Calculated properties

Calculations on C9H21ClF3N3Si (space group R3c) with r²SCAN+rVV10 yield a second-order elastic constant C11 of 21.7 GPa, a second-order elastic constant C12 of 8.8 GPa, a second-order elastic constant C13 of 10.2 GPa, a second-order elastic constant C33 of 20.0 GPa, a second-order elastic constant C44 of 9.5 GPa and a second-order elastic constant C14 of -2.7 GPa. With r²SCAN+rVV10, we obtain for La3Te2S2 (space group C2/m) an interband part of Im ε(ω) at a photon energy of 0.5 eV of 10, an interband part of Im ε(ω) at a photon energy of 0.75 eV of 3.6, an interband part of Im ε(ω) at a photon energy of 1 eV of 2.6, an interband part of Im ε(ω) at a photon energy of 1.25 eV of 1.5, an interband part of Im ε(ω) at a photon energy of 1.5 eV of 1.6 and an interband part of Im ε(ω) at a photon energy of 2 eV of 1.9. With r²SCAN+rVV10, we obtain for La8GeAs3Te4 (space group R-3m) a plasma energy of 3.47 eV, a Fermi-surface rms average of vF of 6.11 ×10⁵ m/s, a ρλ of 25.8 ×10⁻¹⁶ Ω m², a smallest principal plasma frequency of 3.17 eV, a Drude plasma energy (maximum over directions) of 3.60 eV and a ρ0λ along the best axis of 24.3 ×10⁻¹⁶ Ω m². Calculations on Mg2AgIn (space group P4/mmm) with DFT (r2SCAN) yield a shortest Mg–Ag bond length of 2.86 angstrom and a shortest Mg–In bond length of 3.12 angstrom. With DFT (r2SCAN), we obtain for La2Ru2Ga3 (space group P-1) an atomic volume of 20.4 Å³ per atom. Calculations on SrAlON (space group Pca21) with DFT (r2SCAN) yield an average QTAIM charge of Sr of 1.54 e, an average QTAIM charge of Al of 2.49 e, an average QTAIM charge of O of -1.63 e and an average QTAIM charge of N of -2.40 e. Calculations on Hg1201 (space group P4/mmm) with DFT (r2SCAN) yield an effective mass of holes in the a–b plane of 0.33 m_0. With r²SCAN+rVV10, we obtain for YOBr (space group P4/nmm) a conduction-band effective mass of 0.66 m_0. With DFT (r2SCAN), we obtain for SrAg2Zn2 (space group I4/mmm) a L* value of 91, a redness (a*) of -3, a CIELAB b* of 0.00 and a chroma in the CIE L*a*b* colour space of 3. Calculations on In5Ga2Bi5 (space group C2/m) with r²SCAN+rVV10 yield a formation enthalpy of 0.09 eV per atom. With DFT (r2SCAN), we obtain for CeIr5 (space group P6/mmm) an atomic volume of 17.3 Å³ per atom. In the lab, it shows a volume of 17.43 Å³/atom (diffraction). With DFT (r2SCAN), we obtain for Pd6AgAu2 (space group C2/m) a G of 45.2 GPa, a Young's modulus E of 124 GPa, a negative ratio of transverse to axial strain of 0.38, a D_calc of 13.4 g/cc, a hydrostatic bulk modulus of 167 GPa and a universal elastic anisotropy (AU) of 1.7. Calculations on Mo2RuSi (space group Immm) with DFT (r2SCAN) yield an orbital-resolved DOS at EF for Mo 4d (eV⁻¹ per Mo atom) of 0.61, an orbital-resolved DOS at EF for Ru 4d (eV⁻¹ per Ru atom) of 0.54 and an orbital-resolved DOS at EF for Si 3p (eV⁻¹ per Si atom) of 0.11. Calculations on C4H5N3S (space group P-1) with r²SCAN+rVV10 shifted to the HSE06 gap yield a n (λ = 589 nm, E nearly ⊥ ab) of 1.57, a n (λ = 589 nm, E at 18° to a) of 1.79 and a principal refractive index at 589 nm (26° from b) of 2.12. Calculations on Ca2Pt7AlP3 (space group I-4m2) with DFT (r2SCAN) yield a second-order elastic constant C11 of 238 GPa, a second-order elastic constant C12 of 125 GPa, a second-order elastic constant C13 of 132 GPa, a second-order elastic constant C33 of 249 GPa, a second-order elastic constant C44 of 63.9 GPa and a second-order elastic constant C66 of 45.8 GPa. Calculations on Ca3Pd4Si4 (space group Immm) with DFT (r2SCAN) yield a compression modulus of 95 GPa. Calculations on BaRh12B6 (space group R-3m) with DFT (r2SCAN) yield an average Bader volume of Ba of 22.6 Å3, an average Bader volume of Rh of 14.7 Å3 and an average Bader volume of B of 7.5 Å3. Calculations on La2MgCoSb (space group P4/mmm) with r²SCAN+rVV10 yield a wavelength at the reflectance minimum of 660 nm and a minimum reflectance of the dip of 39 %. With DFT (r2SCAN), we obtain for Pd4Pt5Ge4 (space group I4/m) a shortest Pd–Ge bond length of 2.47 angstrom and a shortest Pt–Ge bond length of 2.55 angstrom. Calculations on Ra3Am2O7 (space group I4/mmm) with DFT (r2SCAN) yield an unsigned on-site spin magnetic moment (Am, w/ SOC) of 4.46 μ_B. With DFT (r2SCAN), we obtain for Ni8Ge2B3 (space group Pmmn) a per-atom electron population of the occupied Ni(3d) states of 8.8, a band center ε_3d − EF of occupied Ni states of -2.42 eV, a per-atom electron population of the occupied Ge(4s) states of 1.5, a band center ε_4s − EF of occupied Ge states of -9.97 eV, a per-atom electron population of the occupied Ge(4p) states of 3.1 and a band center ε_4p − EF of occupied Ge states of -4.75 eV. Calculations on Rb2KHoF6 (space group P21/c) with DFT (r2SCAN) yield a second-order elastic constant C46 of -2.1 GPa. With r²SCAN shifted to the HSE06 gap, we obtain for Fr5AmO6 (space group C2/m) a calculated onset–gap separation (E_onset − E_gap) of 0.17 eV, a direct absorption edge (α = 10 μm⁻¹) of 2.91 eV, a direct contribution to the absorption coefficient at 589 nm of 3.4 per μm and an ideal solar conversion efficiency of a 0.5 micron thick PV cell without phonon-assisted absorption of 9.0 %. Calculations on BaEuH2I2 (space group P4mm) with r²SCAN+rVV10 yield a Vzz(Ba) of 4.36 ×10²¹ V/m², a Ba quadrupolar asymmetry parameter ηQ of 0.00, an abs(CQ) for Ba of 24.9 MHz, a highest Ba NQR frequency of 12.4 MHz, a Vzz(Eu) of 7.60 ×10²¹ V/m² and a Eu quadrupolar asymmetry parameter ηQ of 0.00.